First-principles data

According to mTASK, Al6P2AsSb3 (P3m1) has a me* of 0.37 m₀.
At the DFT-LDA level, tetradymite-type Bi₂Te₂Se (-1.5% uniaxial deformation along [11̄00]) (remark: without LO-TO splitting) shows an ω_max(Γ) of 153 cm^-1. As measured, unstrained Bi2Te2Se (R-3m) has a highest zone-centre phonon of 154.7 cm⁻¹ (4 K, Raman scattering).
At the hybrid DFT (HSE06) level, Zn4SSe2Te (I-42m) (-1% uniaxial strain along [001]) shows an average volume per atom of 24 Å3/atom.
According to PET-OMat-S (machine-learned potential), Si (Ia3̄) (biaxially strained by +0.5% in the (110) plane) has an average volume per atom of 19 Å3/atom. When unstrained Si (Ia-3) is measured, the volume is 18.26 Å³/atom (diffraction).
According to SCAN+rVV10, In₄SeS₃ (Cm) (remark: doubtful: the cell isn't fully relaxed) has a me* of 0.15 m₀.
At the r²SCAN+rVV10 level, Pt₃IrSi₈ (Pm3̄m) shows a calculated electronic band gap of 0.0 eV.
At the PET-OMat-S (machine-learned potential) level, MoZn2Ga (P4/mmm) shows a GH of 35.80 GPa, a Young's modulus (Voigt–Reuss–Hill average) of 97.87 GPa, an elastic stiffness c11 of 147.3 GPa, an elastic stiffness c12 of 133.0 GPa, an elastic stiffness c13 of 108.4 GPa and an elastic stiffness c33 of 127.8 GPa.
At the PET-OMat-S (machine-learned potential) level, Mo₆Ta₂Nb (P3̄1m) (remark: without LO-TO splitting) shows an ω_max(Γ) of 231 cm^-1.